crystal, space group, system, functional, remark, theoretical band gap [eV], observed
LiI, Fm-3m, -, "HSE06, corrected for spin-orbit coupling", -, 4.93, band gap 6.1 eV (NaCl structure)
TlSe-type TlInTe₂, -, -, BEEF-vdW, -, 0.71, band gap 0.86 eV (indirect)
UO2, Fm-3m, -, r2SCAN meta-GGA, -, 0.41, band gap 2.3 eV
Tb4GaSbS9, Aea2, on the r2SCAN structure, B3LYP, 4f levels left out, 3.53, band gap 2.44 eV (orthorhombic)
Cr2(SO4)3, R-3, -, r2SCAN0, -, 6.39, -
mixed-valence perovskite CsAuCl₃, -, -, HSE06+D3, -, 1.40, -
Ba3P3O10Cl, Pca21, on the r2SCAN structure, HSE06 hybrid DFT, -, 7.03, -
clausthalite (PbSe), -, -, DFT (PBEsol), -, 0.16, band gap 0.28 eV (300 K)
B3 Cs1 O5, P2₁2₁2₁, -, HSEsol, -, 7.19, optical gap 7.42 eV (absorption edge)
rhombohedral B4C, R-3m, on the r2SCAN structure, B3LYP, -, 3.00, band gap 2.09 eV (optical measurements)
I6 Te1 Tl2, P2₁/c, -, HSEsol, -, 2.12, optical gap 1.47 eV (optical)
olivine LiFePO₄, -, -, MS2, -, 1.65, -
2H-WSe₂, -, geometry optimized at the r²SCAN+rVV10 level, LC-ωPBE, -, 5.43, "band gap 1.21 eV (indirect, bulk)"
Co1 O6 Sb2, P4₂/mnm, -, PBE0, -, 2.74, "optical gap 1.82 eV (powder, UV-visible spectroscopy)"
Cl2 Hg1, Pnma, -, HSEsol, -, 4.21, "optical gap 4.45 eV (300 K, optical absorption edge)"
rutile-type ZnF₂, -, -, DFT (PBE), -, 3.53, band gap 7.0 eV
Nd2 Te3, Pnma, geometry optimized at the r²SCAN+rVV10 level, r2SCAN0, 4f levels left out, 1.16, Nd2 Te3 (phase not stated): band gap 0.8 eV
cubic PbF₂, -, -, optB86b-vdW, -, 4.43, "band gap 5.84 eV (298 K, reflectance)"
CsH2PO4, P21/m, -, r2SCAN0, -, 8.24, -
tetragonal TlS, I4/mcm, geometry optimized at the r²SCAN+rVV10 level, HISS, -, 1.34, band gap 0.9 eV
beta-K₃AlF₆, I4/m, -, vdW-DF3-opt2, -, 6.62, -
rhombohedral Bi2Te3, R-3m, -, r2SCAN meta-GGA, -, 0.94, "band gap 0.13 eV (tetradymite-type, 300 K)"
trigonal SbI₃, -, geometry optimized at the r²SCAN+rVV10 level, G₀W₀@HSE06, -, 3.11, band gap 2.3 eV
perovskite NdScO₃, -, -, optB86b-vdW, 4f levels left out, 4.37, "NdScO3 (Pnma): optical gap 5.52 eV (extrapolated as a direct edge, at an unstated temperature, by spectroscopic ellipsometry, on a film)"